First-principles data

DFT-PBEsol run on LiTcF6 [Fm-3m, cubic], neutral F vacancy (VF), 32-atom host supercell, chemical potentials taken from the elemental phases finished: formation energy = 4.0 eV
DFT-PBEsol run on Cd2OS [Cm, monoclinic] finished: calculated gap between filled and empty levels = 0.058 eV
DFT-r2SCAN run on Ni7In3 [C2/m, monoclinic], (010)-oriented surface, 7.6 Å thin film finished: mean distance to the nearest neighbour = 2.483 Å, distance between the film's outermost nuclei = 6.297 Å, shortest distance between two atoms = 2.415 Å
HSE12 run on Cu2HgGeS2Se2 [Fmm2, orthorhombic], (110)-oriented surface, 11.2 Å thin film finished: calculated band gap = 0.3 eV
r2SCAN+D3(BJ) run on Zr8In2C3N3 [P-3m1, trigonal] finished: density of states within about 0.4 eV of the Fermi level = 0.251 states/eV per atom
DFT-r2SCAN run on InAlB2N4 [Pmm2, orthorhombic], neutral B vacancy (VB), supercell of 32 atoms (remark: doubtful) finished: largest spin moment on one atom = 0.457 μB
DFT-HSE06 run on CaZrF6 [Cmme] finished: calculated widest gap near the Fermi level = 8.635 eV, calculated gap between filled and empty levels = 8.635 eV
rVV10 run on Ge2SnF8 [C2/m, monoclinic], 2D slab, layer count 1 finished: hole mass (harmonic mean over directions) = 2.389 m_e
DFT-PBEsol run on GaAl2P2Sb [Cm, monoclinic], (010)-oriented surface, 4.0 Å thin film finished: electron affinity = 3.8 eV
DFT-r2SCAN run on ZrPd2Al5, (100)-oriented film, slab thickness of about 10 Å, indexed in the ordered cell, Al atoms nearest the surface replaced with In finished: work function = 4.3 eV
PET-OMat-S (machine-learned potential) run on TiNbNi2Zn2 [P-3m1, trigonal], (10-10)-oriented surface, 14.7 Å thin film finished: surface energy = 2.0 J/m²
DFT-HSE06 run on NbFePd14 [P4/mmm], neutral Pd vacancy (site 3 of 5), 32-atom cell, from the pure elements (remark: doubtful: it includes the strain energy of another functional's geometry) finished: formation energy = 1.7 eV
HSE06+D3(BJ) run on β-InSe [P6_3/mmc, hexagonal], Au substitutional on Se (AuSe), sublattice concentration 1/16 (remark: doubtful) finished: calculated widest gap near the Fermi level = 0.861 eV, net spin moment of the cell = 0.500 μB, largest spin moment on one atom = 0.050 μB [measured: InSe (P63/mmc): band gap = 1.34 eV (as the energy of the lowest free exciton, at 17 K, by optical absorption, on a single crystal)]
r2SCAN+D3(BJ)-ATM run on Y3Sc2InN6 [P-3m1, trigonal], neutral Y vacancy (VY) (site 1 of 2), 48-atom host supercell, chemical potentials taken from the elemental phases finished: formation energy = 9.6 eV
r2SCAN+rVV10 run on HfNi2ZnAl4 [I4/mmm], neutral Hf vacancy, 32-atom cell, from the pure elements finished: formation energy = 2.8 eV
r2SCAN+rVV10 run on InGa5S6 [P3m1, trigonal], Pb substitutional on In (PbIn), sublattice concentration 1/4 (remark: doubtful: the moment doesn't fit the electron count, so bands are partly filled on this k-mesh) finished: net spin moment of the cell = 0.778 μB, largest spin moment on one atom = 0.153 μB
optB88-vdW run on LiZnPO4 [I-4], (100) surface, 4.7 Å film (remark: doubtful: it includes the strain energy of another functional's geometry) finished: surface energy = 0.9 J/m²
optPBE-vdW run on CsBiN [C2/m, monoclinic], As substitutional on N (AsN), sublattice concentration 1/8 finished: density of states within about 0.4 eV of the Fermi level = 0.580 states/eV per atom
DD-RSH-CAM run on Zr3SSe5 [P3m1, trigonal], neutral O interstitial defect (O_i), supercell of 36 atoms finished: calculated widest gap near the Fermi level = 0.727 eV, calculated gap between filled and empty levels = 0.727 eV
r2SCAN+D3(BJ) run on NbSn2PtSe8 [P2/m, monoclinic] finished: density = 6.475 g/cm³, mean distance to the nearest neighbour = 2.581 Å, lattice constant a = 6.021 Å, lattice constant b = 7.474 Å, lattice constant c = 6.594 Å, β of the conventional cell = 90.09 °
DFT-r2SCAN run on RuCo2Ni3Al6 [P2/m, monoclinic], In substitutional on Al (InAl) (site 2 of 3), doped with 16.7% indium finished: density of states within about 0.4 eV of the Fermi level = 0.366 states/eV per atom, spin polarisation near the Fermi level = 14.78 %, net spin moment of the cell = 1.197 μB, largest spin moment on one atom = 0.772 μB
GW (G0W0 from r2SCAN) run on LiN3 [R-3m, rhombohedral], (11-20)-oriented surface, 8.1 Å thin film (remark: doubtful) finished: calculated smallest direct gap = 7.806 eV
WC run on FeCo4 [I4/m, tetragonal], (101)-oriented surface, 7.6 Å thin film finished: work function = 4.1 eV
EV93 run on tetragonal SrCuO2, Zn substitutional on Cu (ZnCu), sublattice concentration 1/8 finished: density of states within about 0.4 eV of the Fermi level = 0.157 states/eV per atom